{"formula": "Sn2Si3C4Ge", "sg": "R3m", "case": "+1% biaxial strain in the (0001) plane", "xc": "DFT-LDA", "cell volume per atom [Å^3/atom]": 14.1}
{"formula": "Pb3Si5C4", "sg": "P3m1", "xc": "DFT (PBEsol)", "cell volume per atom [Å^3/atom]": 16.9}
{"formula": "HfTiV4H8", "sg": "I-4, no. 82", "case": "under 8 GPa", "xc": "r2SCAN meta-GGA", "cell volume per atom [Å^3/atom]": 7.5}
{"formula": "LiPZr2O6", "sg": "P4/mmm, no. 123", "xc": "MACE-MPA-0 (machine-learned potential)", "cell volume per atom [Å^3/atom]": 14.0}
{"formula": "WSn2Se6", "sg": "C2/m", "xc": "rev-vdW-DF2", "cell volume per atom [Å^3/atom]": 24.7}
{"formula": "LiCa2LaTi4O12", "sg": "I4/mmm", "case": "at 4 GPa", "xc": "DFT-LDA", "cell volume per atom [Å^3/atom]": 10.9}
{"formula": "Li2AgF3", "sg": "P-3m1, no. 164", "xc": "SevenNet-0 (machine-learned potential)", "cell volume per atom [Å^3/atom]": 10.6}
{"formula": "cubic strontium titanium oxide", "measured": "volume 11.91 Å³/atom (diffraction)", "xc": "PW91", "cell volume per atom [Å^3/atom]": 12.2}
{"formula": "InGaP2", "sg": "P3m1, no. 156", "case": "+1.2% (0001) biaxial strain", "xc": "r2SCAN meta-GGA", "cell volume per atom [Å^3/atom]": 23.4}
{"formula": "R8 Ge", "sg": "R-3", "case": "-0.75% biaxial strain in the (11-20) plane", "measured": "unstrained Ge (Fd-3m): volume 22.63 Å³/atom (diffraction)", "xc": "Tersoff (force field)", "cell volume per atom [Å^3/atom]": 20.4}
{"formula": "Ge7Si5", "sg": "P3m1, no. 156", "case": "-3% (10-10) biaxial strain", "xc": "PET-OMAD-S (machine-learned potential)", "cell volume per atom [Å^3/atom]": 20.6}
{"formula": "A15 triniobium aluminide", "sg": "Pm-3n, no. 223", "case": "+1% (110) biaxial strain", "xc": "DFT (PBEsol)", "cell volume per atom [Å^3/atom]": 17.0}
{"formula": "Ga3PAs2", "sg": "Cm, no. 8", "case": "under uniaxial strain of +1% in the [010] direction", "xc": "MACE-MPA-0 (machine-learned potential)", "cell volume per atom [Å^3/atom]": 22.8}
{"formula": "cubic calcium difluoride", "case": "+1% (001) biaxial strain", "measured": "unstrained CaF2 (Fm-3m): volume 13.58 Å³/atom (diffraction)", "xc": "WC", "cell volume per atom [Å^3/atom]": 13.5}
{"formula": "Pt2GeSi", "sg": "P21, no. 4", "xc": "DFT (PBEsol)", "cell volume per atom [Å^3/atom]": 15.5}
{"formula": "InAlAsSb", "sg": "Pmm2", "xc": "PET-MAD-S 1.6 (machine-learned potential)", "cell volume per atom [Å^3/atom]": 28.7}
{"formula": "beta-trisilicon tetranitride", "sg": "P63/m, no. 176", "case": "+1% (10-10) biaxial strain", "measured": "unstrained Si3N4 (P63/m): volume 10.39 Å³/atom (150 K, diffraction)", "xc": "DFT (PBE)", "cell volume per atom [Å^3/atom]": 10.8}
{"formula": "CdInAlO4", "sg": "R3m, no. 160", "xc": "MACE-MPA-0 (machine-learned potential)", "cell volume per atom [Å^3/atom]": 12.7}
{"formula": "CoTiF6", "sg": "Fm-3m, no. 225", "xc": "PET-OMat-S (machine-learned potential)", "remark": "not the ground state", "cell volume per atom [Å^3/atom]": 15.1}
{"formula": "In2GaAl2Sb5", "sg": "Imm2", "xc": "PET-OMat-S (machine-learned potential)", "cell volume per atom [Å^3/atom]": 32.5}
{"formula": "MgSiO3 (magnesium metasilicate)", "sg": "Cm, no. 8", "case": "-0.75% (100) biaxial strain", "measured": "unstrained MgSiO3 (Pbca): volume 10.40 Å³/atom (diffraction)", "xc": "DFT (PBEsol)", "cell volume per atom [Å^3/atom]": 10.0}
{"formula": "Sr2ZnWO6 (strontium zinc tungstate)", "sg": "Fm-3m, no. 225", "measured": "volume 12.59 Å³/atom (diffraction)", "xc": "DFT (PBEsol)", "cell volume per atom [Å^3/atom]": 12.5}
{"formula": "MgO (magnesium monoxide)", "sg": "P42/mnm, no. 136", "measured": "MgO (Fm-3m): volume 9.44 Å³/atom (diffraction)", "xc": "rigid-ion Morse (force field)", "cell volume per atom [Å^3/atom]": 12.6}
{"formula": "Co3NiSi8", "sg": "Pm-3m, no. 221", "xc": "MACE-MPA-0 (machine-learned potential)", "cell volume per atom [Å^3/atom]": 13.0}